First-principles data

rock-salt ZnTe | LDA | K0: 72 GPa; vs lab value: ZnTe (zincblende, F-43m): bulk modulus 51 GPa
As1 Cd1 P1 (C2), at 1 gigapascals | LDA | DOS within ~0.2 eV of EF: 0.307 states/eV per atom
ordered Sn1.5Si1.5Pb (P3m1), at 2 gigapascals | MS-B86bl | mean atomic volume: 30 A^3/atom
Br2 Cl1 Rb3 (P-3m1) | MACE-MPA-0+D3(BJ) (machine-learned potential) | elastic constant C44: 11.95 GPa | polycrystalline Poisson's ratio ν (Hill average): 0.298 | longitudinal wave speed cL in a polycrystal: 2.667 km/s | polycrystalline transverse sound velocity: 1.430 km/s | Debye temperature ΘD from the average sound velocity: 140.9 K
HfTiPd2Ge4 (P4mm) | r²SCAN | elastic constant C33: 195.4 GPa | elastic constant C44: 74.40 GPa | polycrystalline Poisson's ratio ν (Hill average): 0.278 | longitudinal wave speed cL in a polycrystal: 4.872 km/s | polycrystalline transverse sound velocity: 2.700 km/s | Debye temperature ΘD from the average sound velocity: 352.5 K
TaNi3 (Pmmn) | PET-OMat-S (machine-learned potential) | mean atomic volume: 12 A^3/atom; vs lab value: volume 12.34 Å³/atom (diffraction)
orthorhombic MnAl6, -0.75% [001] uniaxial strain | r2SCAN+rVV10 | mean atomic volume: 15 A^3/atom
LaCoGe (P4/nmm), spins alternating (110) planes | GGA-PBEsol | density ρ: 7.560 g cm⁻³ | mean nearest-neighbour distance: 2.598 Å
As1 B1 In2 P2 (I-4m2) | GGA-PBEsol | min. optical phonon freq. at Γ (imag. as negative): 42.62 cm^-1
ordered PbS0.5Te0.5 (C2/m) | HSE06 | theoretical Eg (direct): 1.073 eV
Ba1 Bi2 In2 O7 (R32) | ωB97X | theoretical energy gap: 8.8 eV
Al2 Ir1 Rh3 W2 (Fmm2) | SCAN | DOS within ~0.4 eV of EF: 0.295 states/eV per atom
Ag1 In2 Ni1 Pd2 (P3m1), +1% biaxial strain parallel to (11-20) | HISS | DOS within ~0.2 eV of EF: 0.302 states/eV per atom | strain energy: 1.459 meV per atom | mean in-plane normal stress in the tension-positive convention: 1.604 GPa
Sr3Ta2TiO9 (P-3m1) | SevenNet-l3i5 (machine-learned potential) | formation energy: -3.0 eV/atom
Ag2Te2O7 (Imma), +1.5% biaxial strain in the (001) plane | r²SCAN (remark: doubtful: the average over energy may be far from the value at the Fermi level itself, and can even change the other way) | DOS within ~0.4 eV of EF: 0.295 states/eV per atom
As2 B5 P1 Sb2 (Imm2) | GGA-PBEsol | formation energy: 0.1 eV/atom